First-principles data

Fe2BP3O12 (P63/m)
functional: vdW-DF2
lattice constant a: 8.173 Å
lattice constant c: 7.597 Å
measured: a = 8.031, c = 7.409 Å (293 K, diffraction)

zinc-blende GaSb (F-43m)
functional: LDA
energy of formation: -0.13 eV/atom
measured: formation enthalpy = -0.217 eV/atom (298 K)

MAX-phase Ti2GaN
functional: vdW-DF-cx
energy of formation: -1.35 eV/atom

BaZnF4 (barium zinc fluoride) (Cmc21)
functional: BEEF-vdW
volume: 16.0 Å³/atom
measured: volume = 14.83 Å³/atom (150 K, diffraction)

Ag2GeS3 (Cmc21)
functional: vdW-DF3-opt2
computed band gap: 0.34 eV
measured: optical gap = 2.04 eV (extrapolated as for an indirect gap, at an unstated temperature, by diffuse reflectance, on a polycrystalline sample)

cubic praseodymium dihydride
functional: PET-OMat (a learned potential that was trained on PBE), at its own relaxed structure and not DFT's
energy of formation: -0.61 eV/atom
measured: formation enthalpy = -200 kJ/mol (single crystal, 298 K)

ZrSnS3 (Pnma)
functional: BLYP
remark: it relaxed far from the starting structure
highest phonon at Γ with LO-TO splitting: 309 cm⁻¹

AuGa2 (Fm-3m)
functional: PBE0
energy of formation: -0.22 eV/atom